Calculated properties

At the PET-OMAD-S (machine-learned potential) level, cubic K2SnBr6 (Fm-3m) shows a volume of 32.4 Å3/atom.
According to DFT (PBE), NaCu3O2 (R-3m) (remark: doubtful) has a lowest Γ-point phonon frequency excluding acoustic modes (imaginary reported as negative) of 85.64 1/cm.
At the AM05 level, GaAlSe3 (#167) (remark: doubtful: it includes the strain energy of another functional's geometry) shows a formation enthalpy of -0.54 eV/atom.
According to SevenNet-0 (machine-learned potential), RuCoCu4Al6 (P2/m) has a lowest Γ-point phonon frequency excluding acoustic modes (imaginary reported as negative) of -59.58 1/cm.
According to DFT (PBEsol), TlInTe5 (#82) (I-4 order with 33% unlike pairs) has a density of 6.796 g/cc, an average nearest-neighbor distance of 2.879 Å, a unit-cell parameter a of 7.977 Å and a unit-cell parameter c of 22.05 Å.
At the r2SCAN meta-GGA level, Pb2ZnSSe2 (#119) shows a lowest Γ-point phonon frequency excluding acoustic modes (imaginary reported as negative) of -50.53 1/cm.
At the PET-OMat-S (machine-learned potential) level, B2 nickel titanium (remark: without LO-TO splitting) shows an ω_max(Γ) of 203 1/cm.
At the SCAN level, wurtzite zinc sulphide (-0.75% biaxial strain in the (10-10) plane) shows a volume of 19.2 Å3/atom. When unstrained ZnS (P63mc) is measured, the volume is 19.81 Å³/atom (diffraction).